Simulation summary

[PBEsol] In4AgNi3Co3Pd (Pm, #6): magnetization M = 0.35 μB per atom
[PBEsol] Sn3GeSi2N8 (Pm, #6), neutral vacant Si site (Va_{Si}) (site 2 of 2), 28 atoms per supercell: mean outward relaxation of the nearest neighbours around the defect = 0.186 Å, maximum host-atom displacement = 0.520 Å
[PBE] FeB-type TiSi (Pnma, #62): D(E) averaged from about 0.2 eV below to about 0.2 eV above EF = 0.313 states/eV per atom
[r2SCAN+D3(BJ)] AlS, freestanding sheet: ionization energy = 6.31 eV
[r2SCAN+D3(BJ)-ATM] ordered In0.5Sc0.5N(010) (Cm, #8), 7.1 Å thin film: calculated minimum direct energy gap = 1.639 eV
[PBEsol] Ge3Sb2Se2STe3 (Cm, #8): heat of formation = -0.12 eV atom⁻¹
[r2SCAN] diamond cubic Si(111), 18.9 Å thick hydrogen-passivated film: ionization energy = 4.88 eV
[r2SCAN+rVV10] NiPS3 (C2/m, #12): calculated widest band gap in the vicinity of the Fermi level = 1.482 eV, calculated energy of the lowest unoccupied state relative to the highest occupied state = 1.482 eV [measured: band gap = 1.8 eV (monoclinic layered, single crystal, spectroscopic ellipsometry)]
[r2SCAN] B2 ScAl (Pm-3m), Pd substituting for Al, 1 in 16: D(E) averaged from about 0.4 eV below to about 0.4 eV above EF = 0.512 states/eV per atom
[PBEsol+D3] InLiO2 (P4/nmm, #129), neutral interstitial Li (Li_{i}), 32-atom supercell, +1.5% in-plane biaxial strain, (001)-oriented in the ordered crystal's frame: calculated widest band gap in the vicinity of the Fermi level = 1.222 eV, calculated energy of the lowest unoccupied state relative to the highest occupied state = 0.000 eV [measured: InLiO2 (I41/amd): optical gap = 4.0 eV (from a Tauc plot, at an unstated temperature, by diffuse reflectance, on a powder)]
[PBEsol] ordered Ta0.5Nb0.5C(11-20) (P-6m2, #187), 5.5 Å thin film: D(E) averaged from about 0.2 eV below to about 0.2 eV above EF = 0.268 states/eV per atom
[PBE] ordered W0.5Mo0.5(001) (P21/m, #11), 15.6 Å thin film: avg. NN distance rNN = 2.658 Å, slab thickness between the outermost nuclei = 13.89 Å, shortest interatomic distance = 2.548 Å
[PBE+D3(BJ)] ReMoS2Se2 (Cm, #8): avg. interlayer spacing = 6.241 Å
[PBE] Pt4Pd2Ge3 (Amm2, #38) (remark: doubtful: the cell and its end members may not have kept one structure): Pt2Ge–Pd2Ge mixing energy (P-62m endmembers as reference) = -31.20 meV per atom
[PBE] SiGeN2O (P21, #4): V/N = 13.2 Å^3/atom
[SevenNet-l3i5 (machine-learned potential)] B-Ta2O5: heat of formation = -2.83 eV atom⁻¹ [measured: Ta2O5 (phase not stated): formation enthalpy = -2090 kJ/mol (298 K)]